Computed values

With DFT (PBEsol), we obtain for L12 PtCu3 a DOS within ~0.2 eV of EF of 0.474 states/eV per atom, a ⟨vF⟩ of 5.085 10⁵ m/s, a directionally averaged bare plasma frequency of 6.623 eV and an orientationally averaged ρλ figure of merit of 8.558 10⁻¹⁶ Ω m².
With DFT (PBE), we obtain for H-phase Ti2AlC a DOS within ~0.2 eV of EF of 0.334 states/eV per atom.
With DFT (PBE), we obtain for IrSi (Pnma) (on the lattice of NiSi) a DOS within ~0.2 eV of EF of 0.492 states/eV per atom.
With DFT (PBE), we obtain for cubic Mo3Ag (Pm-3n, no. 223) a DOS within ~0.2 eV of EF of 0.782 states/eV per atom.
With DFT (PBE), we obtain for cubic Li (Im-3m, no. 229) (at 2 GPa) a DOS within ~0.2 eV of EF of 0.466 states/eV per atom, a ⟨vF⟩ of 8.300 10⁵ m/s, a shear modulus (VRH average) of 4.55 GPa, an E_VRH of 12.71 GPa, a C11 of 21.19 GPa and a C12 of 19.87 GPa. Experimentally, Li (Im-3m) at ambient pressure has a shear modulus of 2.83 GPa (acoustic pulse-echo), a Young's modulus of 11.8 GPa and a C11 of 13.9 GPa. Experimentally, Li (bcc, Im-3m) at ambient pressure has a C12 of 11.44 GPa (single crystal, 298 K).
Calculations on nickeline (NiAs) (P63/mmc, no. 194) with optB88-vdW yield a DOS within ~0.2 eV of EF of 0.604 states/eV per atom and a ⟨vF⟩ of 5.541 10⁵ m/s.
Calculations on alpha-W with DFT (PBEsol) yield a DOS within ~0.2 eV of EF of 0.452 states/eV per atom, a ⟨vF⟩ of 8.252 10⁵ m/s, a directionally averaged bare plasma frequency of 7.728 eV and an orientationally averaged ρλ figure of merit of 8.107 10⁻¹⁶ Ω m². Measurements on it find a plasma energy of 6.2 eV (295 K, Drude fit). Measurements on W (Im-3m) find a product of resistivity and mean free path of 10.1 10⁻¹⁶ Ω m² (film, by Fuchs' model, Fuchs-Sondheimer fit of resistivity against thickness).
With DFT (PBEsol), we obtain for In2PN (R3m) a DOS within ~0.2 eV of EF of 0.127 states/eV per atom, a shear modulus (VRH average) of 31.27 GPa, an E_VRH of 83.72 GPa, a C11 of 130.6 GPa, a C12 of 62.51 GPa and a C13 of 55.88 GPa.
With PBE+SOC, we obtain for NiAs-type PdTe (-3.6% strain applied along the [0001] axis) a DOS within ~0.2 eV of EF of 0.517 states/eV per atom and a ⟨vF⟩ of 5.681 10⁵ m/s.
With DFT (PBEsol), we obtain for rhombohedral Sb (biaxially strained by +1% in the (10-10) plane) (remark: doubtful) a DOS within ~0.2 eV of EF of 0.082 states/eV per atom and a directionally averaged bare plasma frequency of 2.580 eV.
With DFT (PBEsol), we obtain for tetragonal Ti2Ag (I4/mmm, no. 139) a DOS within ~0.2 eV of EF of 0.700 states/eV per atom, a ⟨vF⟩ of 3.387 10⁵ m/s, a directionally averaged bare plasma frequency of 3.988 eV, an ab-plane unscreened plasma frequency of 3.678 eV, an ωp ∥ c of 4.544 eV and an orientationally averaged ρλ figure of merit of 13.31 10⁻¹⁶ Ω m².
With DFT (PBEsol), we obtain for trigonal TiTaCN (P3m1, no. 156) a DOS within ~0.2 eV of EF of 0.273 states/eV per atom, a ⟨vF⟩ of 4.332 10⁵ m/s, a shear modulus (VRH average) of 163.4 GPa, an E_VRH of 415.9 GPa, a C11 of 588.7 GPa and a C12 of 177.3 GPa.
With revPBE, we obtain for rhombohedral Ba2N (R-3m, no. 166) (biaxially strained by +1.2% in the (0001) plane) a DOS within ~0.2 eV of EF of 0.570 states/eV per atom and a ⟨vF⟩ of 2.916 10⁵ m/s.
With r2SCAN+D3(BJ), we obtain for L12 Ag3Mg a DOS within ~0.2 eV of EF of 0.271 states/eV per atom and a ⟨vF⟩ of 12.84 10⁵ m/s.
Calculations on α-Ta2C (P-3m1) with WC yield a DOS within ~0.2 eV of EF of 0.234 states/eV per atom.
Calculations on HfAl3 (Pm-3m) (on the lattice of HfIr3) with r2SCAN meta-GGA yield a DOS within ~0.2 eV of EF of 0.372 states/eV per atom and a ⟨vF⟩ of 8.803 10⁵ m/s.
With DFT (PBEsol), we obtain for trigonal Ni2Ga3 (P-3m1, no. 164) (biaxially strained by +2% in the (0001) plane) a DOS within ~0.2 eV of EF of 0.299 states/eV per atom, a directionally averaged bare plasma frequency of 5.366 eV, an ab-plane unscreened plasma frequency of 5.746 eV, an ωp ∥ c of 4.512 eV, an orientationally averaged ρλ figure of merit of 13.12 10⁻¹⁶ Ω m² and a ρλ figure of merit for basal-plane transport of 11.56 10⁻¹⁶ Ω m².
Calculations on tetragonal Ti2NbCN2 (I4mm, no. 107) with DFT (PBEsol) yield a DOS within ~0.2 eV of EF of 0.313 states/eV per atom, a shear modulus (VRH average) of 199.7 GPa, an E_VRH of 489.4 GPa, a C11 of 570.7 GPa, a C12 of 227.6 GPa and a C13 of 117.5 GPa.
Calculations on rock-salt HfC (Fm-3m) (+1.5% uniaxial strain along [001]) with DFT (PBEsol) yield a DOS within ~0.2 eV of EF of 0.146 states/eV per atom, a directionally averaged bare plasma frequency of 3.559 eV, an ab-plane unscreened plasma frequency of 3.540 eV, an ωp ∥ c of 3.597 eV, an orientationally averaged ρλ figure of merit of 27.05 10⁻¹⁶ Ω m² and a ρλ figure of merit for basal-plane transport of 27.64 10⁻¹⁶ Ω m².
With DFT (PBE), we obtain for cubic Ru3Mo (Pm-3m, no. 221) a DOS within ~0.2 eV of EF of 0.911 states/eV per atom.
With r2SCAN meta-GGA, we obtain for AlB2-type MgB2 (P6/mmm) (-1.5% uniaxial strain along [11-20]) a DOS within ~0.2 eV of EF of 0.214 states/eV per atom, a ⟨vF⟩ of 8.873 10⁵ m/s, a directionally averaged bare plasma frequency of 7.127 eV, an orientationally averaged ρλ figure of merit of 9.219 10⁻¹⁶ Ω m², an E_strained − E_unstrained of 2.877 meV atom⁻¹ and a σ (uniaxial, tension positive) of -6.635 GPa. When unstrained MgB2 (P6/mmm) is measured, the plasma energy is 6.3 eV (in the basal plane, 295 K, ellipsometry and reflectivity).
Calculations on B2 YAu (Pm-3m, no. 221) with DFT (PBEsol) yield a DOS within ~0.2 eV of EF of 0.607 states/eV per atom, a ⟨vF⟩ of 6.100 10⁵ m/s, a shear modulus (VRH average) of 32.66 GPa, an E_VRH of 88.02 GPa, a C11 of 131.6 GPa and a C12 of 78.67 GPa.
Calculations on NiCu2Ag (P4/mmm) (on the lattice of NiCu2Zn) with DFT (PBEsol) yield a DOS within ~0.2 eV of EF of 0.498 states/eV per atom and a largest atomic spin magnetic moment of 0.000 μB.
With DFT-LDA, we obtain for antifluorite Mg2Sn (Fm-3m, no. 225) a DOS within ~0.2 eV of EF of 0.072 states/eV per atom.